DFT results

zinc-blende AlSb, +0.8% [110] uniaxial strain by r2SCAN+rVV10 → average volume per atom 29.4 Å^3/atom [experiment: unstrained AlSb (F-43m): volume 28.86 Å³/atom (diffraction)]
K₅CuSb₂ (R3̄m) by DFT-PBEsol → average volume per atom 34.9 Å^3/atom
CdZnSn₂O₆ (R3), R3 ordering, 46% unlike pairs by DFT-PBEsol → average volume per atom 12.1 Å^3/atom
Hg₂SeTe (P4̄m2), -3% [001] uniaxial strain by Stillinger-Weber (force field) → average volume per atom 30.6 Å^3/atom